Within r2SCAN+U, V4Si3O16 [I-43d, no. 220] is found to have a formation energy from the elements of -2.6 eV atom⁻¹.
Within DFT (r2SCAN), Ca14KB5N15 [P4/m, no. 83] is found to have a density of 2.76 g cm⁻³, a ΔE vs. competing phases of 59 meV per atom, an E_coh of 4.96 eV atom⁻¹ and a total DOS at the Fermi energy of 0.12 per eV per atom.
RhPd2Te2Se [Pnma, no. 62] was studied in DFT (PBEsol), where its net spin moment equals 0.0 μ_B/atom.
Mo2NbNi6SbO17 [R3, no. 146] was studied in r2SCAN+U+rVV10, where its formation energy from the elements equals -1.7 eV atom⁻¹.
LiZn4AuSi4F30 [P-1] was studied in DFT (r2SCAN), where its calculated energy gap equals 2.1 eV.
Hf2NiCdO7 [Cmcm, no. 63] was studied in DFT (r2SCAN), where its bulk modulus B equals 212 GPa.
Within r2SCAN+U+rVV10, Cu3NaO4 [Pm-3n, no. 223] is found to have a net spin moment of 0.0 μ_B/atom.
SbO2(OH)·H2O [Pc, no. 7] was studied in r2SCAN+rVV10, where its density equals 4.66 g cm⁻³, its ΔE vs. competing phases equals -3 meV per atom and its E_coh equals 3.91 eV atom⁻¹.
Within DFT (r2SCAN), ZrTh3O8 [Pm-3m, no. 221] is found to have a formation energy from the elements of -4.0 eV atom⁻¹.
Within hybrid DFT (HSE06), Sm4(HO2)(SeO3)4(OH)3·4H2O [P1] (remark: 4f levels left out) is found to have a calculated smallest direct gap of 5.63 eV and a calculated band gap with SOC of 5.55 eV.
Within r2SCAN+rVV10, CdTe (cadmium telluride) [P4/nmm, no. 129] is found to have a mean atomic volume of 31 Å^3/atom. When CdTe (F-43m) is measured, the volume is 34.01 Å³/atom (diffraction).
Within r2SCAN+U, the (0001) surface of Ni8Al2O11 [P-3m1] is found to have an IP of 4.1 eV.